DFT results

DFT (PBEsol) gives a zirconium substitutional on lanthanum (ZrLa) in barium lanthanum ruthenium oxide (Ba2LaRuO6) (P-1) (substituted fraction x = 1/4) (remark: not the ground state) a substitution energy of -1.4 eV.
HSE06 hybrid DFT predicts that the (010) surface of scandium sesquitelluride (Sc2Te3) (C2/c) (thickness t = 12.2 Å) has a mean distance to the nearest neighbour of 2.817 Å, a distance between the film's outermost nuclei of 10.57 Å and a shortest distance between two atoms of 2.723 Å.
optB88-vdW predicts that a C54 titanium digermanide(001) slab (Fddd) (thickness t = 10.9 Å) has a surface energy of 1.6 J/m².
r2SCAN+SOC predicts that the (11-20) surface of Sc2SbS (R3m) (5.6 Å film) has a work function of 3.8 eV.
r2SCAN+D3(BJ) gives 1T-TiS2 (P-3m1) a volume of 19 Å³ per atom. Measurements on it find a volume of 18.96 Å³/atom (diffraction).
r2SCAN meta-GGA gives a thallium substitutional on aluminum (TlAl) in Sc-Fe-Al compound ScFe2Al4 (I4/mmm) (substituted fraction x = 1/16) a lattice constant a of 6.501 Å, a lattice constant c of 5.038 Å, a mean distance from the doped site to its 9 nearest neighbours of 2.758 Å and a change in volume per atom of 2.590 %.
TM predicts that Ta8Co (I4/mmm) has a density of states within about 0.4 eV of the Fermi level of 1.005 states/eV per atom.
PBEsol+DMFT gives the (100) surface of barium nickel silicide (BaNiSi) (P4/nmm) (thickness t = 4.0 Å) a largest lasting moment of a d shell in the paramagnet of 0.020 μB and a largest instantaneous moment of a d shell of 0.937 μB.
DFT (PBEsol) predicts that a (110)-oriented film of Fe-Pt-Ni compound Fe4PtNi (film thickness ~8 Å, plane indexed on the ordered lattice, Co replacing the outermost Fe atoms) has a density of states within about 0.2 eV of the Fermi level of 0.939 states/eV per atom, a spin polarisation near the Fermi level of -65.63 % and a largest spin moment on one atom of 2.741 μB.
optB88-vdW predicts that H substituting for O (site 1 of 2) in 6H-BaRuO3 (P63/mmc) (1 in 18) has a density of states within about 0.4 eV of the Fermi level of 0.651 states/eV per atom.
DFT (PBEsol) predicts that a silicon substitutional on zinc (SiZn) in hexagonal zinc monoselenide (substituted fraction x = 1/18) (remark: doubtful) has a calculated widest gap near the Fermi level of 0.670 eV. In experiments on undoped ZnSe (wurtzite, P63mc), the band gap is 2.83 eV (300 K, direct).
optPBE-vdW gives the (100) surface of Ti-Nb-Mo compound TiNbMo5 (Fmm2) (thickness t = 7.9 Å) (remark: doubtful: it includes the strain energy of another functional's geometry) a surface energy of 3.0 J/m².
DFT (PBEsol) gives Cl substituting for Br in RbKPdBr4 (Pmmm) (1 in 16) a calculated gap between filled and empty levels of 1.267 eV.
r2SCAN meta-GGA predicts that the La-Pt-Ga-Al compound LaPtGa2Al (Imm2) has a lattice constant a of 4.292 Å, a lattice constant b of 4.362 Å, a lattice constant c of 10.71 Å, a density of 8.290 g/cm³, a mean distance to the nearest neighbour of 2.634 Å and a shortest distance between two atoms of 2.474 Å.
SCAN predicts that Ti3S2SeTe3 (R3) has a density of states within about 0.4 eV of the Fermi level of 0.467 states/eV per atom.
WC gives tetragonal YC2 (I4/mmm) a density of states within about 0.4 eV of the Fermi level of 0.266 states/eV per atom.
HISS predicts that a neutral Ti vacancy in a sheet of ZrTi3Te8 (36-atom cell) (remark: doubtful: this k-mesh is coarse for a metal) has a work function of 5.7 eV.
DFT (PBEsol) gives a (100)-oriented film of Ta-W-Au compound TaWAu (ca. 8 Å thick, outermost gold exchanged for platinum) a density of states within about 0.2 eV of the Fermi level of 0.720 states/eV per atom.
DFT-LDA gives a PbVO3Cl(001) slab (Pnma) (thickness t = 10.7 Å) an electron affinity of 5.8 eV.
DFT (PBEsol) gives a zinc substitutional on copper (ZnCu) in scandium copper silicide (Sc2CuSi3) (Fmmm) (substituted fraction x = 1/6) a density of states within about 0.4 eV of the Fermi level of 0.331 states/eV per atom.
DFT-LDA gives a neutral nickel vacancy defect (VNi) in D019 trinickel aluminide (24-atom cell, Ni-rich growth conditions) (remark: doubtful: it includes the strain energy of another functional's geometry) a formation energy of 1.9 eV.
SOGGA11 predicts that Ta2Pt3S2Se8 (P-1) has a density of states within about 0.4 eV of the Fermi level of 0.303 states/eV per atom.
r2SCAN+D3(BJ) gives the (001) surface of francium vanadium telluride (FrVTe2) (C2/c) (thickness t = 5.6 Å) an ionization potential of 4.6 eV.
DFT (PBEsol) gives a lead substitutional on tin (PbSn) in Sr-Pt-Ga-Sn compound Sr2Pt4Ga3Sn (P-4m2) (substituted fraction x = 1/4) a density of states within about 0.4 eV of the Fermi level of 0.494 states/eV per atom.